Calculated properties

Formula & Symmetry & Method & Volume [Å³ per atom] & experimental value \\
\hline
Na2ZnGe2Se6 & I4/mcm & DFT (PBEsol) & 25.3 & volume 25.62 Å³/atom (293 K, diffraction) \\
mercury(I) fluoride & I4/mmm & OFR2 & 18.2 & volume 18.25 Å³/atom (diffraction) \\
D022 TiAl3 & I4/mmm & revPBE+D3 & 15.0 & - \\
chalcopyrite lithium indium ditelluride & - & vdW-DF-cx & 33.2 & - \\